Calculated properties

CSi3 (P3, #143) by PBE => hole effective mass mh* harmonically averaged over directions 0.444 m_0
TiN by vdW-DF-cx => average volume per atom 9 Å^3/atom [measured: volume = 9.49 Å³/atom (diffraction)]
PbSnO3 (P4mm) by PBE0 => calculated band gap 3.6 eV [measured: PbSnO3 (Fd-3m): band gap = 2.8 eV (powder, UV-vis diffuse reflectance)]
WMoTe4, sheet, -2% uniaxial strain along a shortest lattice vector by PBEsol => N(EF) 0.248 states/eV per atom, elastic strain energy 2.621 meV/atom, uniaxial stress (tension positive) -1.064 N/m
PtNiO2 (R-3m, #166) by LDA (remark: not the ground state; doubtful: the smearing may have much effect on the result) => electronic density of states near the Fermi level (within about 0.2 eV) 0.708 states/eV per atom, mean magnitude of the group velocity on the Fermi surface 3.128 10⁵ m/s, spin polarization around the Fermi energy 12.22 %, largest atomic spin magnetic moment 0.340 μB
Y2Sc2InN5 (R3m), -3% biaxial strain in the (11-20) plane by PET-OMat-S (machine-learned potential) => average volume per atom 13 Å^3/atom
Mg2CdWSe6 (Imm2, #44) by LDA => ΔEf -0.4 eV/atom
SrTiO3 (Amm2, #38), [001] axis strained uniaxially by -3% by PBEsol => elastic strain energy 9.480 meV/atom, uniaxial stress (tension positive) -8.750 GPa